Simulation summary

Compound; Space group; System; Theory; Remark; Result; experimental value
K₂Tl₃FeO₄; Ibam; -; r2SCAN; -; largest spin moment on one atom 3.880 μB; -
SrBaRu₂O₆; Fm3̄m; -; r2SCAN; doubtful; largest spin moment on one atom 1.750 μB; -
Li₂MnF₆; P4₂/mnm; -0.8% isotropic strain within the (001) plane; PBEsol; -; "largest spin moment on one atom 2.699 μB; energy relative to the unstrained cell 0.894 meV/atom; mean in-plane stress, positive in tension -1.019 GPa"; -
GdLaPd₄; F4̄3m; -; r2SCAN; -; largest spin moment on one atom 6.837 μB; -
TaVFe; Amm2; -; PBE; -; largest spin moment on one atom 1.160 μB; -
Cr₄OF₁₁; C2; -; PBE+U; -; largest spin moment on one atom 2.910 μB; -
spinel CdCr₂S₄; -; ferromagnetic configuration; r2SCAN; -; largest spin moment on one atom 3.015 μB; CdCr2S4 (normal cubic spinel, Fd-3m): ordered moment = 3 μB (single crystal, for Cr, 2 K, SQUID magnetometry)
Sr₂ScVO₆; P2₁/c; -; r2SCAN; -; largest spin moment on one atom 0.000 μB; -